Simulation summary

* NaLaNiWO6 in P21/m: r2SCAN+U calculated density 6.97 g/cc
* Be5Al3B4 in P-43m: DFT-PBE calculated density 2.42 g/cc, energy of cohesion 4.52 eV/atom, D(E_F) 0.13 per eV per atom
* RbFeF4 in P4/mbm: DFT-r2SCAN cell volume per atom 15 Å3/atom [measured: RbFeF4 (Pbcm): volume 15.30 Å³/atom (diffraction)]
* FeRhSbO6 in P42nm, double counting: following, kelvin: 600: PBEsol+DMFT at 600 K, paramagnetic theoretical energy gap of the paramagnetic state from dynamical mean-field theory 0.0 eV, largest screened local moment along one axis from paramagnetic DMFT 4.1 Bohr magnetons, highest DMFT-calculated instantaneous local moment along the quantization axis 4.20 Bohr magnetons
* YCu3O6 in No. 12: DFT-r2SCAN enthalpy of formation -1.4 eV/atom
* Yb6Ni3Al7O24 in No. 88: r2SCAN+U (remark: the magnetic order is undecided) largest local moment 1.83 Bohr magnetons, saturation magnetization 0.08 T, energy advantage of parallel spin alignment over the best alternative arrangement -4 meV per magnetic atom
* MgCoO2 in No. 11: r2SCAN+U largest local moment 2.61 Bohr magnetons, saturation magnetization 0.00 T, energy advantage of parallel spin alignment over the best alternative arrangement -26 meV per magnetic atom
* RhSb in No. 194: DFT-r2SCAN theoretical bandgap energy 0.0 eV
* CsNaO in No. 63, start: HSE06: G0W0@HSE06 smallest direct quasiparticle gap from G0W0 on top of HSE06 3.53 eV, G0W0 offset of the lowest direct gap above the band gap (HSE06 starting point) 0.29 eV
* Ac2SeS2 in No. 62: DFT-HSE06 theoretical minimum vertical gap between the valence and conduction bands 1.87 eV
* GaTaO4 in No. 30: r2SCAN+rVV10 enthalpy of formation -2.7 eV/atom
* TiGeSiO6 in No. 9: DFT-HSE06 cell volume per atom 17 Å3/atom